Computed values

HSE06 run on Pb2GeBr6 (R-3m) finished: calculated smallest direct gap = 2.885 eV
PBEsol run on Li₂MgBr₄ (Cmmm), -0.8% strain applied along the [010] axis finished: calculated band gap = 4.52 eV
r²SCAN+SOC run on Cu7Ag2 (P-31m), +3% shear strain between [0001] and [1-100] finished: calculated band gap = 0.00 eV
SCAN run on V₆GaIr (Pm3̄) finished: density of states within about 0.2 eV of the Fermi level = 0.882 states/eV per atom
rVV10 run on C₇H₄Br₂O (P2₁) finished: formation energy = -0.19 eV per atom
BEEF-vdW run on In₆NP₄As (P3m1) finished: formation energy = -0.07 eV per atom
PBEsol run on Sc₂SiSe (R3̄m), +1.5% strain applied along the [112̄0] axis finished: volume = 19.9 Å³ per atom
r²SCAN+rVV10 run on TiMoSe₄ (Cmm2) finished: density of states within about 0.2 eV of the Fermi level = 0.597 states/eV per atom
LAK run on TiNbN₂ (P4/mmm) finished: density of states within about 0.2 eV of the Fermi level = 0.461 states/eV per atom, mean Fermi velocity = 7.951 10⁵ m/s
PET-OMat-S (machine-learned potential) run on PdNi₂B (Cmcm) finished: volume = 10.5 Å³ per atom
r²SCAN+rVV10 run on Ir₂Co₃PtAl₂ (Pmmm) (remark: doubtful: it includes the strain energy of another functional's geometry) finished: formation energy = -0.36 eV per atom
SevenNet-0 (machine-learned potential) run on LiTlTiF₆ (P312) finished: formation energy = -2.99 eV per atom
PET-MAD-S 1.6 (machine-learned potential) run on Zr₂Au₄Mg₃ (P3̄m1) finished: bulk modulus = 87 GPa
r2SCAN run on Ru₅Pt₄ (I4/mmm), +3% strain applied along the [110] axis finished: lattice constant a = 8.271 Å, lattice constant c = 3.805 Å, density = 16.42 g/cm³, mean distance to the nearest neighbour = 2.658 Å, shortest distance from Pt to its first shell of neighbours = 2.664 Å, longest distance from Pt to its first shell of neighbours = 2.906 Å
r2SCAN run on Os₄Ni₅ (I4/mmm) finished: volume = 12.2 Å³ per atom
HSE06+D3 run on Ti₂Br₃ClI₂ (Pm), +4.5% [001]/[010] shear strain finished: calculated smallest direct gap = 1.596 eV, energy relative to the unstrained cell = 0.707 meV/atom, shear stress = 0.160 GPa
MACE-MPA-0 (machine-learned potential) run on CdSbS₂Cl (C2/m) finished: volume = 25.4 Å³ per atom; vs experiment: CdSbS2Cl (Pnma): volume = 23.80 Å³/atom (293 K, diffraction)
PBEsol run on TaSiC2 (Pmm2) finished: density of states within about 0.2 eV of the Fermi level = 0.337 states/eV per atom, mean Fermi velocity = 3.930 10⁵ m/s
HSE06 run on Y₃GaO₆ (Cmc2₁) finished: electron effective mass = 0.46 electron masses
vdW-DF-cx run on C6Cl4S4 (P21/c), -1.2% uniaxial strain along [001] finished: calculated smallest direct gap = 1.032 eV
r2SCAN run on MgZnSc₄Se₈ (F4̄3m), under biaxial strain of -0.5% in the (001) plane finished: calculated band gap = 0.95 eV
rSCAN run on ordered InTe₀.₅Se₀.₅, freestanding sheet (remark: doubtful) finished: ionization energy = 6.02 eV
r²SCAN+D3(BJ) run on tetradymite-type Bi2Te2Se (R-3m) finished: volume = 32.9 Å³ per atom
revTPSS run on CoCu (Pm3̄m) (remark: doubtful: it includes the strain energy of another functional's geometry) finished: formation energy = 0.28 eV per atom
r2SCAN run on MoPO₅ (C2/c), P = 6 GPa finished: longest distance from P to its first shell of neighbours = 1.530 Å, change in volume = -8.530 %
PBEsol run on Hf₂TiMo₃C₂ (P3m1) finished: density = 10.19 g/cm³, mean distance to the nearest neighbour = 2.335 Å, lattice constant a = 3.038 Å, lattice constant c = 14.61 Å, mean distance from the Mo site to its 3 nearest neighbours = 2.106 Å
TM run on VFeAs2 (Pmc21), spins parallel finished: magnetic moment = 0.30 μB per atom
r²SCAN+D3(BJ) run on Sr₃In₂O₄Te₂ (R3̄m), P = 6 GPa (remark: doubtful: it relaxed to a cell whose proportions differ from the given one's by over 8%) finished: volume = 18.6 Å³ per atom
MS-PBEl run on Sc3MnPd4 (P4/mmm) finished: magnetic moment = 0.44 μB per atom
r2SCAN run on Mo₃IrPtAl₃ (P3), P3-type order, 58% pairs of dissimilar atoms finished: density = 10.40 g/cm³, mean distance to the nearest neighbour = 2.512 Å, lattice constant a = 6.965 Å, lattice constant c = 8.622 Å
SOGGA11 run on Sc₃ZrAu₂ (P4/mmm) finished: calculated band gap = 0.00 eV
PBEsol run on Fe₂PtNi₉ (Cmmm), +3% axial strain along [001] at fixed cross-section finished: magnetic moment = 0.96 μB per atom